DFT results

Task: estimate the DFT-PBEsol result for alpha-Ta2C [P-3m1].
Answer: electronic density of states near the Fermi level (within about 0.2 eV) 0.234 states/eV per atom and mean Fermi speed 4.383 10⁵ m/s

Q: What does PET-MAD-S 1.6 (machine-learned potential) give for ordered Cd0.5Zn0.5S [P3m1] (uniaxially strained by +1.5% along [1-100], zero transverse strain)?
A: The E(ε) − E(0) is 1.357 meV/atom and the uniaxial stress σ (positive in tension) is 1.317 GPa.

Q: What does PBE+rVV10L give for Mo4ZrRuN6 [P3m1] (uniaxially strained by +2% along [1-100], zero transverse strain)?
A: The electronic density of states near the Fermi level (within about 0.4 eV) is 0.559 states/eV per atom.

Q: What does SevenNet-0+D3(BJ) (machine-learned potential) give for GaInO3 [C2/m]?
A: The formation energy from the elements is -1.73 eV atom⁻¹.

Q: What does PET-MAD-S 1.6 (machine-learned potential) give for InAlN2 [R-3m]?
A: The V/N is 10.4 Å3/atom.

Q: What does MACE-MPA-0 (machine-learned potential) give for SiZr3O8 [Pmmm]?
A: The formation energy from the elements is -2.98 eV atom⁻¹.

Q: What does SevenNet-l3i5 (machine-learned potential) give for Sc2In3AlN6 [P2/m]?
A: The bulk modulus is 181 GPa.

Task: estimate the PW91 result for a sheet of Bi3SbTe6.
Answer: conduction band minimum below the vacuum level 4.31 eV

Task: estimate the PET-MAD-S 1.6 (machine-learned potential) result for ordered Ge0.3Si0.7 [Imm2] ((001) biaxial strain, ε = -1.6%).
Answer: V/N 20.5 Å3/atom

Task: estimate the DFT-PBEsol result for β′-MoO3 ((001) biaxial strain, ε = +1%).
Answer: longest O–X distance (X = first-shell neighbor) 1.916 Å and out-of-plane strain normal to (001) -0.141 %

Task: estimate the mBJ result for GaAs (lattice parameters set to GaP values).
Answer: average electron effective mass 0.32 m_0
When unstrained GaAs (zinc blende, F-43m) is measured, the electron mass is 0.067 m_e (literature value).

Task: estimate the DFT-PBE result for InGa2As2Bi [P3m1].
Answer: electronic density of states near the Fermi level (within about 0.2 eV) 0.202 states/eV per atom